Crystal, Space group, Case, Method, Remark, Atomic volume [Å³/atom], experiment
tetragonal ordered Hf₀.₅Zr₀.₅C, "P4/mmm, No. 123", -0.5% [001] uniaxial strain, GGA-PBE, -, 12.8, -
Si7C4Ge3, R3m, -, GGA-PBE, -, 14.2, -
rhombohedral NiPt₂CoSi₂, "R3m, No. 160", at p = 20 GPa, r²SCAN, -, 12.6, -
MoGe, P213, -, GGA-PBEsol, -, 15.1, -
orthorhombic ZrSi₂O₆, "C222, No. 21", at p = 1.5 GPa, PET-OMAD-S (machine-learned potential), -, 16.9, -
rhombohedral ordered RuGe₀.₂₅Si₀.₇₅, "R3, No. 146", "(0001) biaxial strain, ε = -1.5%", PET-OMat-S (machine-learned potential), -, 13.3, -
trigonal CsSbP₂O₈, "P-3, No. 147", +1.6% [0001] uniaxial strain, MACE-MPA-0 (machine-learned potential), -, 16.5, "unstrained CsSbP2O8 (P-3): volume 15.50 Å³/atom (293 K, diffraction)"
orthorhombic Ni₃Fe₂Mn, "Pmmm, No. 47", -, r²SCAN, doubtful: it relaxed to a cell whose proportions differ from the given one's by over 8%, 11.7, -
CsCl-type AgCd, -, -, GGA-PBEsol, -, 18.1, volume 18.46 Å³/atom (diffraction)
hexagonal Ga₂Ca, "P6₃/mmc, No. 194", at p = 1 GPa, r²SCAN, -, 20.6, -
rhombohedral ordered Sc₀.₈In₀.₂N, "R-3m, No. 166", "(0001) biaxial strain, ε = +1.6%", GGA-PBEsol, -, 11.7, -
cubic Ru, "Fm-3m, No. 225", -, GGA-PBE, -, 13.8, Ru (P63/mmc): volume 13.55 Å³/atom (diffraction)
hexagonal Cu₄Hf₃Ge₂, "P-62m, No. 189", -, PET-OMat-S (machine-learned potential), -, 15.7, -
MoPdGe2, P21, -, PET-OMat-S (machine-learned potential), -, 15.7, -
hexagonal NiCsCl₃, "P6₃/mmc, No. 194", +2.4% [0001] uniaxial strain, GGA-PBEsol, -, 25.8, "unstrained NiCsCl3 (P63/mmc): volume 25.93 Å³/atom (100 K, diffraction)"
HfTiSi2, Cmmm, -, DFT-LDA, -, 15.2, -
triclinic MgH₂MoO₅, "P-1, No. 2", +1% [001] uniaxial strain, MACE-MPA-0+D3(BJ) (machine-learned potential), -, 12.2, unstrained MgH2MoO5 (P-1): volume 11.79 Å³/atom (diffraction)
2H-GaAs, -, -, GGA-PBEsol, -, 23.0, GaAs (F-43m): volume 22.59 Å³/atom (diffraction)
rutile GeO₂, "P4₂/mnm, No. 136", +1.5% [110] uniaxial strain, PET-OMat-S (machine-learned potential), -, 9.9, unstrained GeO2 (P42/mnm): volume 9.23 Å³/atom (diffraction)
rhombohedral Ga₃PbCo₃Mn, "R3, No. 146", "(0001) biaxial strain, ε = +1%", PET-OMat-S (machine-learned potential), doubtful: it relaxed to a cell whose proportions differ from the given one's by over 8%, 14.9, -
orthorhombic ordered Mg₀.₇₅Zn₀.₂₅F₂, "Immm, No. 71", -, SevenNet-l3i5 (machine-learned potential), -, 11.5, -
rhombohedral WLiO₂, "R-3m, No. 166", -, GGA-PBEsol, -, 8.9, -
orthorhombic ordered SrTi₀.₅Hf₀.₅O₃, "Amm2, No. 38", "(001) biaxial strain, ε = -2%", GGA-PBE, -, 13.1, -
tetragonal Al₂CuCo₂Rh, "P-4m2, No. 115", -, PET-OMat-S (machine-learned potential), -, 15.4, -